The neutral S vacancy (site 4 of 4) in ordered GaSe0.5S0.5 (space group P3m1) (supercell of 48 atoms) was studied in PBE0, where its calculated widest band gap in the vicinity of the Fermi level equals 1.754 eV and its calculated E_LUMO − E_HOMO equals 1.754 eV. A sheet of CdI2-type hafnium disulphide (3-layer-thick film) was studied in GLLB-SC, where its effective mass of electrons equals 0.49 m_e. Within DFT-PBEsol, Fe8PbSbAs2 (space group I4mm) is found to have a net magnetic moment μ of 1.42 Bohr magnetons per atom. Within DFT-PBEsol, InGa2Al2As5 (space group R3m) is found to have a formation energy from the elements of -0.32 eV atom⁻¹. the AuAlTe2 (11-20) surface (space group P3m1) (film thickness 4.4 Å) was studied in DFT (LDA), where its calculated band gap Eg equals 1.89 eV. Within rigid-ion Morse (force field), the Sc2TiSiO7 (0 1 0) surface (space group Cm) (film thickness 13.1 Å) is found to have a surface energy σ of 1.51 J/m2. the rutile hafnia (1 1 0) surface (film thickness 3.5 Å) was studied in r2SCAN+rVV10, where its workfunction equals 5.95 eV. In the lab, HfO2 (phase not stated) shows a work function of 2.82 eV (apparent (Richardson) work function, above 1500 K, thermionic emission). the HfWO4 (1 0 0) surface (space group P-1) (film thickness 10.0 Å) was studied in DFT-PBE, where its average nearest-neighbor distance ⟨dNN⟩ equals 2.015 Å, its film thickness measured between the outermost atomic centers equals 9.273 Å and its shortest nearest-neighbor distance equals 1.866 Å. A15 Ta3Sb was studied in MACE-MPA-0 (machine-learned potential), where its average volume per atom equals 18.5 A^3/atom. As measured, Ta3Sb (Pm-3n) has a volume of 18.24 Å³/atom (diffraction). Within DFT-PBE, the neutral Cl vacancy (site 1 of 2) in CsRbNi2Cl6 (space group P-6m2) (supercell of 30 atoms) is found to have a net spin magnetic moment per cell of 11 Bohr magnetons and a maximum spin magnetic moment on a single atom of 1.482 Bohr magnetons. boron nitride (space group Fmm2) was studied in non-SCC DFTB+LJ (tight binding), where its calculated Eg^dir equals 3.842 eV. Experiment gives BN (hexagonal (layered), P63/mmc) a smallest direct gap of 6.42 eV (film, 300 K, photocurrent excitation spectroscopy). K4ZnAsP (space group R3m) was studied in rev-vdW-DF2, where its formation energy referenced to the R-3m phases of K4ZnAs2 and K4ZnP2 equals 2.801 meV atom⁻¹. Within DFT-PBE, the CoAg (10-10) surface (space group R-3m) (film thickness 3.9 Å) is found to have a workfunction of 4.53 eV. the RuNiSi (10-10) surface (space group P-62m) (film thickness 11.5 Å) was studied in DFT-PBEsol, where its DOS within ~0.2 eV of EF equals 1.011 states/eV per atom. ordered In0.5Ga0.5N (space group P-4m2) was studied in PBE+D3, where its average volume per atom equals 13.8 A^3/atom. the TiGeO4 (0 1 0) surface (space group Cmmm) (film thickness 9.6 Å) was studied in DFT-PBEsol, where its calculated Eg^dir equals 0.772 eV. Within DFT-PBEsol, the zinc blende indium(III) nitride (1 1 0) surface (film thickness 10.6 Å) is found to have an ionization energy of 5.29 eV. Within vdW-DF-cx, the L10 NiPt (1 1 0) surface (film thickness 5.7 Å) is found to have a net magnetic moment μ of 0.56 Bohr magnetons per atom. Within DFT (LDA), TiPdAlAs (space group Pmn21) is found to have a calculated band gap Eg of 0.00 eV. Within HSE06@PBE, the cubic cadmium selenide (1 1 0) surface (space group F-43m) (film thickness 6.5 Å) is found to have a calculated band gap Eg of 2.22 eV. Experiment gives bulk CdSe (sphalerite, F-43m) a band gap of 1.7 eV (300 K, direct). In substituting for Cd (site 2 of 5) in Cd5SSe4 (space group Cm) (1 in 15) was studied in DFT-PBEsol (remark: doubtful: the moment doesn't fit the electron count, so bands are partly filled on this k-mesh), where its net spin magnetic moment per cell equals 0.549 Bohr magnetons and its maximum spin magnetic moment on a single atom equals 0.066 Bohr magnetons. Within DFT (LDA), Na3LiO2 (space group Pn-3m) is found to have a maximum phonon frequency at Γ (simulation cell) of 422.6 cm⁻¹. Within DFT-PBEsol, ScAu2 (space group I4/mmm) is found to have a DOS within ~0.4 eV of EF of 0.344 states/eV per atom. Neutral antisite P on the S sublattice (site 2 of 3) in AsPS3 (space group P21/c) (supercell of 40 atoms) was studied in B3LYP (remark: doubtful), where its calculated widest band gap in the vicinity of the Fermi level equals 1.589 eV. Within SCAN, the Ga2AlPAs2 (0 1 0) surface (space group Imm2) (film thickness 6.0 Å) is found to have an electron affinity (EA) of 4.89 eV. Within PBE0@PBE, the Rb2LiRhCl6 (10-10) surface (space group P-3m1) (film thickness 6.0 Å) is found to have a calculated band gap Eg of 4.16 eV. the wurtzite zinc(II) oxide (10-10) surface (film thickness 5.6 Å) was studied in DFT-PBE, where its electron affinity (EA) equals 4.50 eV. Experiment gives the (10-10) surface of ZnO (P63mc) an electron affinity of 4.6 eV (single crystal, (10-10) face, sputtered and annealed, extrapolated to time zero after annealing, ARUPS). Within DFT-PBE, Fe2CoNi (space group P4/mmm) is found to have a lattice parameter a of 2.907 Å, a c-axis lattice parameter of 5.449 Å, a volumetric mass density of 8.269 g/cm3, an average nearest-neighbor distance ⟨dNN⟩ of 2.464 Å and a shortest nearest-neighbor distance of 2.462 Å. Within rev-vdW-DF2, In on the Pd site (next to 6 Pd and 6 Pt) in Pt5Pd3 (space group P2/m) (doped with 16.7% indium) (remark: doubtful) is found to have a DOS within ~0.4 eV of EF of 1.214 states/eV per atom. Within DFT-PBE, the NbWSi4 (1 0 0) surface (space group C2/m) (film thickness 12.0 Å) is found to have a DOS within ~0.2 eV of EF of 0.496 states/eV per atom. Lu substituting for Y in YRu3B2 (space group P6/mmm) (25% Lu) was studied in DFT-r2SCAN, where its DOS within ~0.4 eV of EF equals 0.635 states/eV per atom. Within DFT (LDA), a sheet of indium monotelluride (space group P63/mmc) (2-layer-thick film) is found to have an electron affinity (EA) of 4.20 eV.